Computed values

Task: estimate the r2SCAN-L result for IrPt₂Pd (P4/mmm) (in the unit cell of CoPt₂Pd).
Answer: mean Fermi velocity 2.937 10⁵ m/s

Task: estimate the DFT (PBEsol) result for MoPt₂ (I4/mmm).
Answer: mean Fermi velocity 2.332 10⁵ m/s, Drude plasma energy (mean over directions) 2.588 eV, Drude plasma energy (in the basal plane) 2.787 eV, Drude plasma energy (along c) 2.133 eV, resistivity times mean free path, ρλ (mean over directions) 27.39 10⁻¹⁶ Ω m² and resistivity times mean free path, ρλ (in the basal plane) 25.00 10⁻¹⁶ Ω m²

Q: What does r2SCAN+SOC give for CaZrIr₂ (P4/mmm) ((001) in-plane biaxial strain of -4.5%, no out-of-plane cell relaxation) (remark: doubtful)?
A: The mean Fermi velocity is 7.371 10⁵ m/s.

Task: estimate the rSCAN result for TiTaWGa (F4̄3m) (in the unit cell of TiTaWAl) (remark: doubtful).
Answer: mean Fermi velocity 1.840 10⁵ m/s

Task: estimate the WC result for TaZnSi₂ (P4/mmm) (remark: doubtful).
Answer: mean Fermi velocity 5.190 10⁵ m/s

Task: estimate the SG4 result for ω-Ti (uniaxial strain ε = -2.4% along [11̄00]).
Answer: mean Fermi velocity 2.317 10⁵ m/s, energy relative to the unstrained cell 5.608 meV/atom and uniaxial stress, positive in tension -3.991 GPa

Task: estimate the r2SCAN meta-GGA result for Ba₃Ca (Fm3̄m) (in the unit cell of Ba₃Sr) (remark: doubtful).
Answer: mean Fermi velocity 1.950 10⁵ m/s

Q: What does LDA (VWN) give for ZrS (P4/nmm) (remark: doubtful)?
A: The mean Fermi velocity is 4.572 10⁵ m/s.

Q: What does DFT (PBEsol) give for MoNb (Fd3̄m) (in the unit cell of TaNb) (remark: doubtful)?
A: The mean Fermi velocity is 6.450 10⁵ m/s.

Q: What does HSE06 hybrid DFT give for AuZn (P-6m2) (on the lattice of AuAl) (remark: doubtful)?
A: The mean Fermi velocity is 11.24 10⁵ m/s.

Q: What does HSE06 hybrid DFT give for Sc₂RuNi (P4/mmm) (at 10 gigapascals) (remark: doubtful)?
A: The mean Fermi velocity is 4.738 10⁵ m/s.

Task: estimate the SCAN+rVV10 result for LaInGaSn (Pmmm) (remark: doubtful).
Answer: mean Fermi velocity 6.317 10⁵ m/s

Q: What does DFT (PBEsol) give for WPd₂In (P4/mmm) (remark: doubtful)?
A: The mean Fermi velocity is 4.631 10⁵ m/s.

Q: What does DFT (PBEsol) give for HfPt2Zn (P4/mmm) (remark: doubtful)?
A: The mean Fermi velocity is 4.431 10⁵ m/s.

Task: estimate the HSEsol+SOC result for PdIn (P6₃/mmc) (remark: doubtful).
Answer: mean Fermi velocity 9.744 10⁵ m/s

Q: What does LDA (VWN) give for CdAg (R-3m) (remark: doubtful)?
A: The mean Fermi velocity is 12.91 10⁵ m/s.

Q: What does r2SCAN+SOC give for Ta2MoGa (P4/mmm) (remark: doubtful)?
A: The mean Fermi velocity is 3.598 10⁵ m/s.

Task: estimate the vdW-DF-cx result for Ag3Al (Cmmm) (on the lattice of Zn3Al) (remark: doubtful).
Answer: mean Fermi velocity 9.822 10⁵ m/s

Q: What does r2SCAN meta-GGA give for Sr₂IrGa (R3m) (remark: doubtful)?
A: The mean Fermi velocity is 3.757 10⁵ m/s.

Q: What does HISS give for ZrZnAl₂ (P4/mmm) (remark: doubtful)?
A: The mean Fermi velocity is 10.26 10⁵ m/s.

Q: What does r2SCAN meta-GGA give for TiSi (P4/mmm) (in the unit cell of TiAl) (remark: doubtful)?
A: The mean Fermi velocity is 4.454 10⁵ m/s.

Task: estimate the HSE06 hybrid DFT result for RhPtZnCd (Pmmm) (remark: doubtful).
Answer: mean Fermi velocity 7.935 10⁵ m/s

Q: What does r2SCAN meta-GGA give for bcc V (uniaxial strain ε = -0.75% along [111])?
A: The mean Fermi velocity is 4.119 10⁵ m/s, the Drude plasma energy (mean over directions) is 8.220 eV, the Drude plasma energy (in the basal plane) is 8.220 eV, the Drude plasma energy (along c) is 8.220 eV, the resistivity times mean free path, ρλ (mean over directions) is 3.518 10⁻¹⁶ Ω m² and the resistivity times mean free path, ρλ (in the basal plane) is 3.511 10⁻¹⁶ Ω m².
In the lab, unstrained V (Im-3m) shows a plasma energy of 5.29 eV (from infrared Drude fit, optical) and a plasma energy of 5.16 eV (Drude fit by eye to infrared optical constants).

Task: estimate the optB86b-vdW result for Ir₃In (Pm3̄m) (in the unit cell of Pt₃In) (remark: doubtful).
Answer: mean Fermi velocity 2.999 10⁵ m/s

Q: What does r2SCAN meta-GGA give for CaYGaSi (Amm2) (remark: doubtful)?
A: The mean Fermi velocity is 2.824 10⁵ m/s.